DFT results

With HSE06+D3, we obtain for InBr3 in C2/m a lattice constant a of 6.680 Å, a lattice constant b of 11.563 Å, a lattice constant c of 6.607 Å and a cell angle β of 108.68 degrees. Measurements on it find a = 6.646, b = 11.641, c = 6.633 Å (diffraction, on the paper's own axes).
With HSEsol, we obtain for Bi5Ti3Cs in #191 a lattice constant a of 5.701 Å and a lattice constant c of 9.602 Å.
With DFT-HSE06, we obtain for Cu3Ba2NaS5 in #12 a lattice constant a of 16.600 Å, a lattice constant b of 5.554 Å, a lattice constant c of 10.394 Å and a cell angle β of 98.46 degrees.
Calculations on rock-salt SrS in Fm-3m with OFR2 yield a lattice constant a of 5.982 Å. Experiment gives it a = 6.02 Å (cubic).
Calculations on perovskite rubidium cobalt fluoride with rev-vdW-DF2 yield a lattice constant a of 4.125 Å. As measured, it has a = 4.138 Å (cubic perovskite, 298 K).
With optB86b-vdW, we obtain for monoclinic thallium gallium diselenide (remark: it relaxed far from the starting structure) a lattice constant a of 10.811 Å, a lattice constant b of 10.823 Å, a lattice constant c of 15.722 Å and a cell angle β of 102.64 degrees. Experimentally, TlGaSe2 (C2/c) has a = 10.772, b = 10.771, c = 15.636 Å (monoclinic layered, literature crystal structure, on the paper's own axes).
With rev-vdW-DF2, we obtain for BeTe in F-43m a lattice constant a of 5.651 Å. In the lab, it shows a = 5.627 Å (zincblende).
With LAK, we obtain for strontium germanate in #221 a lattice constant a of 3.834 Å.